diiron arsenide [P4/nmm]
functional: PBE
spin magnetic moment of Fe: 2.23 Bohr magnetons
measured: ordered moment 2.05 μB (Cu2Sb type, for Fe, M(II) site)

rutile iron(II) fluoride
functional: BLYP
bulk elastic modulus: 90 GPa
measured: bulk modulus 100 GPa

Mn5Si3-type Y$_{5}$Si$_{3}$
functional: PBEsol
a-axis lattice constant: 8.375 Å
lattice constant c: 6.287 Å
measured: a = 8.409, c = 6.342 Å (polycrystal, powder X-ray diffraction)

willemite (zinc silicate)
functional: LDA
theoretical smallest direct gap: 2.99 eV
measured: band gap 5.4 eV (willemite)

delafossite LaCuO$_{2}$ [R-3m]
functional: RPBE
remark: the highest polar mode's
transverse optical phonon frequency at the Γ point: 559 cm⁻¹

spinel LiTi2O4 [Fd-3m]
functional: r2SCAN+D4
remark: without LO-TO splitting
maximum zone-center phonon frequency (no LO-TO splitting): 642 cm⁻¹
measured: LiTi2O4 (Fd-3m): highest zone-centre phonon 625 cm⁻¹ (at 294 K, by Raman scattering, on a single-crystalline film)

CsGdZnTe$_{3}$ [Cmcm]
functional: r2SCAN, corrected for spin-orbit coupling
E$_{f}$: -1.30 eV/atom

rock-salt europium(II) sulfide [Fm-3m]
functional: PBE+D3
rigidity modulus μ of the isotropic aggregate: 42.8 GPa
aggregate Young's modulus: 103 GPa
polycrystalline Poisson's ratio ν: 0.201
second-order elastic constant C$_{11}$: 158 GPa
second-order elastic constant C$_{12}$: 6.8 GPa
second-order elastic constant C$_{13}$: 6.8 GPa
measured: C11 130 GPa (ultrasonic velocity), C12 11 GPa (cubic, 77 K)

B1 strontium telluride
functional: r2SCAN+rVV10, Reuss's bound at 300 K
bulk elastic modulus: 35 GPa
measured: bulk modulus 40 GPa (powder, high-pressure X-ray diffraction)

Si2ON2 [Cmc21]
functional: LAK
V/N: 11.9 Å3/atom
measured: volume 11.76 Å³/atom (diffraction)

Li2In2GeS6 [Cc]
functional: SCAN
V/N: 22.8 Å3/atom
measured: volume 22.29 Å³/atom (296 K, diffraction)

δ-MoN [P63mc]
functional: r2SCAN0
magnetization M: 0.05 μB/atom

LuCo$_{3}$ [R-3m]
functional: r2SCAN0
V/N: 15.4 Å3/atom

mullite-type Bi$_{2}$Ga$_{4}$O$_{9}$
functional: PET-MAD, Reuss's bound at 300 K, on a structure that the potential relaxed and DFT didn't
bulk elastic modulus: 92 GPa
measured: bulk modulus 102 GPa (synchrotron powder XRD in diamond anvil cell)

β-Ga2O3 [C2/m], on the r2SCAN structure
functional: r2SCAN with independent particles and G0W0's gap, where absorption reaches 1 per μm
remark: by direct transitions alone, 0.15 eV above the indirect gap
theoretical optical bandgap: 4.99 eV
measured: band gap 4.8 eV

beta-Bi$_{2}$Mo$_{2}$O$_{9}$
functional: PET-MAD, harmonic, on a structure that the potential relaxed and DFT didn't
remark: without LO-TO splitting
maximum zone-center phonon frequency (no LO-TO splitting): 893 cm⁻¹

CsCl-type RhGa
functional: r2SCAN-L
V/N: 13.8 Å3/atom
measured: volume 13.55 Å³/atom (diffraction)

t-sodium thiophosphate
functional: HSE06
remark: the highest of several in any direction
long-wavelength LO phonon frequency ω$_{LO}$: 579 cm⁻¹

LuNi2B2C [I4/mmm]
functional: revPBE+D3
V/N: 10.2 Å3/atom

tetragonal bismuth oxide iodide [P4/nmm]
functional: r2SCAN+D4
remark: the highest polar mode's
transverse optical phonon frequency at the Γ point: 449 cm⁻¹

rubidium-intercalated graphite (RbC$_{8}$)
functional: revPBE+D3
a-axis lattice constant: 4.972 Å
b: 8.612 Å
lattice constant c: 22.407 Å
measured: a = 4.95, c = 22.78 Å (on the paper's own axes)

double perovskite cesium sodium iron chloride
functional: RPBE
a-axis lattice constant: 10.856 Å
measured: a = 10.333 Å (X-ray powder diffraction)

half-Heusler LaPdBi
functional: vdW-DF-cx
second-order elastic constant C$_{33}$: 140 GPa
second-order elastic constant C$_{44}$: 30.2 GPa
second-order elastic constant C$_{66}$: 30.2 GPa

Co2MnGe [Fm-3m]
functional: r2SCANh
a-axis lattice constant: 5.684 Å
measured: a = 5.743 Å (L2_1 Heusler, bulk)